{"formula": "praseodymium oxybromide", "sg": "P4/nmm", "xc": "r2SCAN+rVV10", "E_f [eV/atom]": -3.2}
{"formula": "Fe5Co2", "sg": "R-3m", "xc": "r2SCAN", "maximum on-site magnetic moment [Bohr magnetons]": 3.00, "magnetization [T]": 2.50, "abs((N_↑ − N_↓)/(N_↑ + N_↓)) at E_F [%]": 6, "energy by which FM order is favored over the best competing order [meV per magnetic atom]": 200}
{"formula": "LiAg2Sn", "sg": "P63/mmc", "xc": "r2SCAN", "bulk modulus K [GPa]": 65}
{"formula": "Li3Rh2Ga", "sg": "P-3m1", "xc": "r2SCAN", "average volume per atom [Å3/atom]": 13}
{"formula": "CdZn4Te4Se", "sg": "Imm2", "case": "Bi_Se defect", "xc": "the study of a defect (r2SCAN+rVV10, against HSE06's band edges, with one trapped carrier's self-interaction removed)", "defect formation energy at mid-gap under the most favorable growth conditions [eV]": 0.97, "E_form (lowest-energy defect site, midgap E_F, growth conditions favouring the defect) [eV]": 0.97}
{"formula": "Zr3Zn3N", "sg": "Fd-3m", "case": "H_i defect", "xc": "r2SCAN", "binding energy of a single interstitial H atom [eV]": 0.71, "volume change on inserting one H atom [Å3]": 0.2, "change in total magnetic moment of the cell on adding one H atom [Bohr magnetons]": 0.00}
{"formula": "NbCuGa2", "sg": "P4/mmm", "xc": "r2SCAN+rVV10", "bulk modulus K [GPa]": 156}
{"formula": "MgAuGa", "sg": "P-62m", "xc": "r2SCAN", "average volume per atom [Å3/atom]": 18, "experiment": "volume 17.62 Å³/atom (296 K, diffraction)"}
{"formula": "Pd6Te(0001) surface", "sg": "R-3m", "xc": "r2SCAN+rVV10", "work function [eV]": 4.8}
{"formula": "Rb2Ga4O7", "sg": "P-31m", "xc": "r2SCAN", "average volume per atom [Å3/atom]": 12}
{"formula": "ScTi2N3", "sg": "C2/m", "xc": "r2SCAN", "theoretical band gap [eV]": 0.0}
{"formula": "LuAl7Ta16O48", "sg": "Fmmm", "xc": "r2SCAN", "average volume per atom [Å3/atom]": 11}
{"formula": "ScFeCo2", "sg": "R-3m", "xc": "r2SCAN", "E_f [eV/atom]": -0.2}
{"formula": "Sr4LaO(BO3)3", "sg": "Cm", "xc": "r2SCAN", "ε_s": 10}
{"formula": "Ag8Zn4Sc3NbF28", "sg": "P1", "xc": "r2SCAN", "crystal density [g/cm³]": 5.13, "energy relative to competing phases [meV/atom]": 73, "cohesive energy per atom [eV/atom]": 4.23}
{"formula": "Eu2CdTl", "sg": "Fm-3m", "xc": "r2SCAN+rVV10", "elongation of the Wulff shape": 1, "degree of flatness of the equilibrium particle shape": 1, "mean specific surface energy of the Wulff polyhedron [J m-2]": 0.853, "E_form (5 nm NP) [eV/atom]": -0.290, "sphericity Ψ of the equilibrium particle shape": 0.95}
{"formula": "Pd6Ag2S(211) surface", "sg": "Fm-3m", "xc": "r2SCAN", "surface formation energy [J m-2]": 1.4}
{"formula": "ordered Ge0.75Si0.25Te", "sg": "Pmn21", "xc": "HSE06", "theoretical smallest direct gap [eV]": 0.50}
{"formula": "Ge2SiSe6", "sg": "C2/c", "xc": "r2SCAN+rVV10", "hydrogenic donor binding energy [meV]": 110.4, "donor Bohr radius [Å]": 6.7, "ε_static (point-charge screening)": 9.6}
{"formula": "MgB9N", "sg": "R-3m", "case": "H_i defect", "xc": "the study of a defect (r2SCAN, against HSE06's band edges)", "defect formation energy at mid-gap under the most favorable growth conditions [eV]": 2.14}
{"formula": "ringwoodite (magnesium orthosilicate)", "xc": "HSE06", "HSE06 Fermi surface complexity factor for electrons": 1, "m_e* (HSE06, lightest direction) [m0]": 0.41, "maximum eigenvalue of the electron effective mass tensor at the HSE06 level [m0]": 0.41, "HSE06 minimum direct CB1–CB2 splitting near the CBM [eV]": 1.89, "assured electron Fermi-surface complexity factor N_v*K* at the HSE06 level": 1, "assured DOS mass m_d* for electrons from HSE06 [m0]": 0.40}
{"formula": "Y5Sn3(10-10) surface", "sg": "P63/mcm", "xc": "r2SCAN", "surface formation energy [J m-2]": 1.2}
{"formula": "YFeGe2O7", "sg": "C2/m", "xc": "r2SCAN+U", "magnetic moment [μB per atom]": 0.0}
{"formula": "Mo7TcS16", "sg": "Amm2", "xc": "r2SCAN+rVV10", "average volume per atom [Å3/atom]": 18}
{"formula": "Sr7MnRh8Te8O48", "sg": "C2", "xc": "r2SCAN", "remark": "the magnetic order is undecided", "maximum on-site magnetic moment [Bohr magnetons]": 4.39, "magnetization [T]": 0.04, "energy by which FM order is favored over the best competing order [meV per magnetic atom]": -1}
{"formula": "ScTa3N4", "sg": "Pm-3m", "xc": "r2SCAN", "bulk modulus K [GPa]": 323}
{"formula": "CdTi3N2", "sg": "P63/mmc", "case": "face: (0 0 1)", "xc": "r2SCAN", "relative area of the {001} form in the equilibrium morphology [%]": 28}
{"formula": "FeCo3Ge", "sg": "Cmcm", "xc": "r2SCAN", "average volume per atom [Å3/atom]": 11}
{"formula": "La2Pd3Cd(110) surface", "sg": "Pnma", "xc": "r2SCAN", "surface formation energy [J m-2]": 1.1}
{"formula": "post-perovskite calcium tin oxide(130) surface", "xc": "r2SCAN+rVV10", "semilocal EA [eV]": 2.07, "VBM depth below vacuum (semi-local functional) [eV]": 5.43, "experiment": "CaSnO3 (Pnma): ionisation energy 8.305 eV (film, 12 nm, in situ UPS)"}
{"formula": "Ta2Al3(40-1) surface", "sg": "C2/m", "xc": "r2SCAN", "surface formation energy [J m-2]": 2.0}
{"formula": "Mn2In2O7", "sg": "Fd-3m", "xc": "r2SCAN+U", "bulk modulus K [GPa]": 219, "experiment": "bulk modulus 240 GPa (powder, high-pressure X-ray diffraction)"}